Computed values

formula, space group, case, theory, remark, average volume per atom [Å^3/atom], measured
SnSi₂, "I-4m2, #119", -, PET-OMat-S (machine-learned potential), -, 25.1, -
VAuAl, "P6₃/mmc, #194", -, SevenNet-l3i5 (machine-learned potential), not the ground state, 15.3, -
ordered Zn₀.₇₅Cd₀.₂₅S, "P-43m, #215", -, AM05, -, 21.0, -
bromine pentafluoride, "Cmc2₁, #36", -, HSE06+D3(BJ), -, 16.0, -
ordered V₂Ir₃Al₀.₅In₀.₅, "I4/mmm, #139", -, DFT-HSE06, -, 14.0, -
WF5, C2/c, -, rVV10, -, 13.9, -
anticotunnite lithia, -, +1.2% isotropic strain within the (001) plane, vdW-DF3-opt1, -, 7.7, unstrained Li2O (Fm-3m): volume = 8.18 Å³/atom (diffraction)
TiGeO₄, "Cmmm, #65", -, BLYP, -, 10.7, -
copper indium sulfide, "R3m, #160", -, PET-OMat-S+D3(BJ) (machine-learned potential), -, 20.8, CuInS2 (I-42d): volume = 21.22 Å³/atom (diffraction)
ordered Cd₀.₇₅Zn₀.₂₅S₀.₇₅Te₀.₂₅, "Pm, #6", +0.5% isotropic strain within the (010) plane, DFT-HSE06, -, 26.4, -
Cd2SeO, P-4m2, -, PBEsol+D3, -, 20.6, -
CoNi₃Si₈, "Pm-3m, #221", under uniaxial strain of -0.75% in the [110] direction, DFT-r2SCAN, -, 12.7, -
Sc2S3, R-3, at 1 GPa, MACE-MPA-0 (machine-learned potential), -, 21.5, -
GaAl2P2As, I-4m2, +1.5% uniaxial strain along [110], DFT-r2SCAN, -, 21.3, -
K2GeBr4, C2/m, -, DFT-r2SCAN, -, 32.0, -
Co₂Sn₃Pb, "Fmm2, #42", -, MS0, -, 18.2, -
TeSe₂, "R-3m, #166", -, r²SCAN+D3(BJ), -, 27.9, -
CaAg₄P₂, "R-3m, #166", -, DFT-r2SCAN, -, 18.8, -
W₂IrRu, "P4/mmm, #123", -, DFT (LDA), -, 14.4, -
LaPtIn₃, "I4mm, #107", -, DFT-PBEsol, -, 24.2, -
CaMnSi2O6, R-3, -2% uniaxial strain along [11-20], r²SCAN+rVV10, -, 12.4, unstrained CaMnSi2O6 (C2/c): volume = 11.48 Å³/atom (diffraction)
monoclinic zirconium molybdate, "C2/c, #15", under uniaxial strain of -2.25% in the [001] direction, DFT-r2SCAN, -, 12.9, unstrained ZrMo2O8 (C2/c): volume = 13.00 Å³/atom (diffraction)
TiNb₃C₂P₂, "P3m1, #156", -, DFT-r2SCAN, -, 13.4, -
BaLiSn, "P6₃/mmc, #194", -, DFT (LDA), -, 30.1, -